According to MACE-MPA-0 (a learned potential that was trained on PBE), at its own relaxed structure and not DFT's, FeB-type manganese monoboride has a formation energy of -0.5 eV/atom. In the lab, it shows a formation enthalpy of -75.3 kJ/mol (orthorhombic, 298.15 K).
At the PBE+U level, spinel cadmium dichromium tetraoxide shows a spin moment of Cr of 2.52 μB.
At the AFQMC, under hydrostatic pressure level, rock-salt BaSe (space group Fm-3m) (on the r2SCAN+rVV10 structure) (remark: in a supercell of 8 atoms, carried to the infinite crystal by the RPA) shows a bulk modulus of 41 GPa. Experimentally, it has a bulk modulus of 36 GPa (rock-salt).
At the HSE06 level, dipotassium tetraborate (space group P-1) shows a volume of 12 Å³/atom. Experiment gives K2B4O7 (P-1) a volume of 11.92 Å³/atom (diffraction).
According to LDA, yellow-phase caesium tin iodide has a volume of 40 Å³/atom. Experiment gives CsSnI3 (Pnma) a volume of 43.59 Å³/atom (300 K, diffraction).
According to LAK, enargite-type copper(I) tetrathiophosphate has a calculated band gap of 1.6 eV.
At the BEEF-vdW level, B-type samarium(III) oxide shows a formation energy of -3.4 eV/atom. In experiments on it, the formation enthalpy is -1833.4 kJ/mol (B, 298 K).
According to PBE, Cu3KS2 (space group C2/m) has a lattice constant a of 14.640 Å, a lattice constant b of 3.913 Å and a lattice constant c of 8.374 Å. As measured, it has a = 14.773, b = 3.946, c = 8.182 Å (single crystal, X-ray diffraction, on the paper's own axes).
According to HSE06+D3, wakefieldite-(Nd) (neodymium orthovanadate) (remark: 4f levels left out) has a calculated band gap of 4.6 eV. Experimentally, it has an optical gap of 3.72 eV (at room temperature, by reflectance and optical absorption, on a single crystal).
According to PBE+D3, elemental barium (space group Im-3m) has a lattice constant a of 4.923 Å. In the lab, it shows a = 5.019 Å (cubic).
According to optB88-vdW, Ba2B10O17 (space group P-1) has a volume of 11 Å³/atom. In experiments on it, the volume is 10.64 Å³/atom (296 K, diffraction).
At the r2SCAN level, wurtzite-stannite Cu2CdGeS4 (space group Pmn21) shows a volume of 20 Å³/atom. Measurements on it find a volume of 19.85 Å³/atom (diffraction).
At the r²SCAN+D4 level, EuGe2-type strontium digermanide shows a volume of 25 Å³/atom. In the lab, it shows a volume of 25.11 Å³/atom (diffraction).
At the revPBE+D3 level, titanium carbosilicide (space group P63/mmc) shows an elastic constant C33 of 396 GPa, an elastic constant C44 of 184 GPa and an elastic constant C66 of 153 GPa.
At the revPBE+D3 level, SnVRh2 (space group I4/mmm) shows a net magnetic moment of 0.3 μB/atom.
According to HSE06, L12 Pt3Y (space group Pm-3m) has a formation energy of -1.1 eV/atom. When it is measured, the formation enthalpy is -348 kJ/mol (give or take 0.021, by direct synthesis calorimetry).
At the RPBE level, Cu2CoSnS4 (space group I-42m) shows a spin moment of Co of 2.07 μB.
At the r²SCANh level, Rh3Ce (space group Pm-3m) shows a volume of 16 Å³/atom. Measurements on it find a volume of 16.28 Å³/atom (diffraction).
At the PBE+D3 level, AgTlTe2 (space group I-4m2) shows a lattice constant a of 3.417 Å and a lattice constant c of 19.323 Å. As measured, it has a = 3.92, c = 15.22 Å (diffraction).
According to rVV10, orthorhombic lanthanum scandium oxide has a formation energy of -3.8 eV/atom.
According to revPBE+D3, layered LiCoO2 (space group R-3m) has a highest phonon at Γ with LO-TO splitting of 642 cm⁻¹.
According to PBE, rhombohedral antimony(III) iodide has a volume of 49 Å³/atom. In the lab, it shows a volume of 42.20 Å³/atom (diffraction).
At the r2SCAN level, Ba3GeS5 (space group Pnma) shows a lattice constant a of 12.148 Å, a lattice constant b of 9.633 Å and a lattice constant c of 8.708 Å. When it is measured, a = 12.053, b = 9.55, c = 8.598 Å (296 K, diffraction, on the paper's own axes).
According to r2SCAN, rock-salt SrSe (space group Fm-3m) (on the r2SCAN+D4 structure) (remark: of the electrons alone, at long wavelengths) has a refractive index of 2.17 and a birefringence of 0.000. In the lab, it shows a refractive index of 2.22 (at 589 nm).
According to PBEsol, Rh2GdSi2 (space group I4/mmm) has a formation energy of -1.2 eV/atom.
At the rVV10 level, erbium disilicide (space group P6/mmm) shows a volume of 19 Å³/atom.
At the revPBE level, monazite-type lead(II) chromate (remark: it relaxed far from the starting structure) shows a volume of 17 Å³/atom. Measurements on PbCrO4 (P21/c) find a volume of 14.62 Å³/atom (diffraction).
According to PBEsol+U, CdCl2-type cobalt dichloride (remark: on the crystal relaxed again in that) has a static dielectric constant of 5.
At the HSE06+D3 level, tetragonal sodium tetrathioantimonate (space group P-421c) shows a calculated least direct gap of 3.15 eV.
At the vdW-DF3-opt2 level, TaTl3S4 (space group I-43m) shows a calculated least direct gap of 2.50 eV. In experiments on it, the band gap is 2.7 eV (optical absorption edge).
At the r²SCAN+rVV10 level, MAX-phase AlTi2N shows a bulk modulus of 170 GPa. Experimentally, it has a bulk modulus of 169 GPa (MAX phase).
According to r²SCAN+D3, KYTe2O6 (space group Pnma) has a formation energy of -2.1 eV/atom.